Computed values

compound & symmetry & case & measured & method & remark & result \\
\hline
ZrPtS$_{4}$ & No. 10 & - & - & PBE+D3(BJ) & - & theoretical density 5.828 g/cm3; mean NN distance 2.449 angstrom; lattice parameter a 5.627 angstrom; unit-cell parameter b 3.607 angstrom; unit cell dimension c 5.827 angstrom; interaxial angle β in the conventional cell 92.91 deg \\
Ni$_{2}$Si$_{3}$ & No. 164 & - & - & DFT-PBE & - & theoretical density 5.199 g/cm3; mean NN distance 2.340 angstrom; lattice parameter a 3.851 angstrom; unit cell dimension c 5.014 angstrom; avg. 1NN shell distance (Si site) 2.564 angstrom \\
InPO3 & R3m & +1.5% uniaxial strain along [11-20], other dimensions held & - & HSE06@PBE & - & calculated energy gap 1.82 eV \\
CdZnTe$_{2}$ & No. 160 & - & - & DFT (LDA) & without LO-TO splitting & maximum zone-center phonon frequency (no LO-TO splitting) 195 cm-1 \\
InGa2As2P & P3m1 & - & - & WC & - & ΔE$_{f}$ -0.29 eV/atom \\
face-centered cubic Ag & - & +3% strain along [110], no Poisson relaxation & - & MACE-MPA-0 (machine-learned potential) & - & strain energy 5.622 meV/atom; axial stress under uniaxial loading (tensile positive) 3.114 GPa \\
In$_{2}$S$_{3}$ & No. 167 & - & volume 21.83 Å³/atom (diffraction) & MACE-MPA-0 (machine-learned potential) & - & volume per atom 22.6 Å³ per atom \\
PI3 & - & sheet & - & PET-MAD-S 1.6 (machine-learned potential) & - & lowest Γ-point phonon frequency excluding acoustic modes (imaginary reported as negative) -113.8 cm-1 \\
Pd2GeSi & Pmn21 & - & - & PW91 & - & volume per atom 16.0 Å³ per atom \\
In2Al5As7 & I-4m2 & -1.5% biaxial strain in the (110) plane & - & DFT-PBEsol & - & volume per atom 23.9 Å³ per atom \\
In2PAs & P-4m2 & -1.5% biaxial strain in the (001) plane & - & DFT-PBE & - & lowest Γ-point phonon frequency excluding acoustic modes (imaginary reported as negative) 55.64 cm-1 \\
polar orthorhombic ZrO$_{2}$ & - & +3% strain applied along the [010] axis & unstrained ZrO2 (Pca21): volume 11.28 Å³/atom (diffraction) & PET-MAD-S 1.6 (machine-learned potential) & - & volume per atom 11.5 Å³ per atom \\
La$_{2}$CoNiS$_{6}$ & No. 148 & - & - & DFT-PBE & - & DOS near E$_{F}$ (about ±0.2 eV) 0.551 states/eV per atom; spin polarization around the Fermi energy -12.02 %; largest local magnetic moment (spin contribution) 0.486 μ_B \\
K$_{4}$Cl$_{3}$Br & No. 47 & -1.2% biaxial strain parallel to (010) & - & DFT (LDA) & - & calculated smallest direct gap 4.446 eV \\
CdO & - & sheet, in-plane ε$_{xx}$ = ε$_{yy}$ = -2.4% & - & DFT-HSE06 & - & calculated energy gap 1.05 eV \\
RuFeBr$_{6}$ & - & sheet, in-plane ε$_{xx}$ = ε$_{yy}$ = -1.6% & - & DFT-HSE06 & doubtful & largest local magnetic moment (spin contribution) 3.992 μ_B \\
TaNbO2S2 & Cm & - & - & DFT (LDA) & - & DOS near E$_{F}$ (about ±0.2 eV) 0.440 states/eV per atom \\
GaN & No. 42 & pressurized to 1.5 GPa & GaN (P63mc) at ambient pressure: volume 11.52 Å³/atom (diffraction) & rVV10 & - & volume per atom 13.7 Å³ per atom \\
2H delafossite AgInO$_{2}$ & - & -1% biaxial strain parallel to (0001) & - & DFT (LDA) & doubtful: the differences between the cells may be largely numerical noise or rounding & conduction-band effective mass 0.30 m_0 \\
TeI & - & sheet, in-plane ε$_{xx}$ = ε$_{yy}$ = +0.75% & - & PBE+D3 & - & electron affinity (EA) 4.33 eV \\
GeSSe & - & sheet, cell parameters taken from SnSSe & - & HSE03 & - & calculated smallest direct gap 1.290 eV \\
CSi$_{7}$ & No. 6 & -4.5% strain along [100], no Poisson relaxation & - & GFN1-xTB (tight binding) & - & calculated energy gap 0.00 eV \\
InAlO3 & R32 & - & - & DFT-PBE & - & lattice parameter a 5.238 angstrom; unit cell dimension c 13.77 angstrom; theoretical density 5.778 g/cm3; mean NN distance 1.993 angstrom; minimum first-shell distance around Al 1.945 angstrom; longest Al–neighbour distance in the first coordination sphere 2.007 angstrom \\
β-BiI & No. 12 & +1.2% biaxial strain parallel to (100) & - & r2SCAN+D3(BJ) & - & longest Bi–neighbour distance in the first coordination sphere 3.129 angstrom; relative change in the (100) interplanar spacing -1.032 % \\
RuCo$_{2}$IrSi$_{8}$ & No. 47 & - & - & MACE-MPA-0 (machine-learned potential) & - & VRH shear modulus G 33.57 GPa; E$_{VRH}$ 94.43 GPa \\
ZnAl2P2I2 & C2 & +2% biaxial strain in the (001) plane, other dimensions held & - & HSE06@PBE & - & calculated energy gap 1.76 eV \\
AlN & No. 225 & -1.5% biaxial strain parallel to (110) & AlN (F-43m): highest zone-centre phonon 646 cm⁻¹ (film, infrared spectroscopic ellipsometry) & DFT-r2SCAN & without LO-TO splitting & maximum zone-center phonon frequency (no LO-TO splitting) 520 cm-1 \\
MgGeN$_{2}$ & No. 160 & pressurized to 15 GPa & MgGeN2 (Pna21): band gap 4.28 eV (film, optical transmittance) & DFT-HSE06 & - & calculated smallest direct gap 1.904 eV \\
Ni$_{3}$Cu$_{2}$Al$_{5}$ & No. 123 & +1.5% strain applied along the [110] axis & - & DFT-PBE & - & lattice parameter a 2.933 angstrom; unit cell dimension c 14.70 angstrom; theoretical density 5.753 g/cm3; mean NN distance 2.511 angstrom; minimum first-shell distance around Cu 2.578 angstrom; longest Cu–neighbour distance in the first coordination sphere 2.960 angstrom \\
Sc$_{2}$Y$_{2}$Al$_{3}$N$_{7}$ & No. 8 & - & - & DFT-PBEsol & - & volume per atom 11.4 Å³ per atom \\
Mg$_{2}$Co$_{3}$Ni$_{3}$C$_{2}$ & No. 115 & - & - & DFT (LDA) & doubtful: it includes the strain energy of another functional's geometry & ΔE$_{f}$ -0.16 eV/atom \\
Ga$_{2}$AsSb & No. 156 & +3% biaxial strain parallel to (0001) & - & PET-OMAD-S (machine-learned potential) & - & strain energy 16.34 meV/atom; average in-plane normal stress (+ tensile, − compressive) 3.263 GPa \\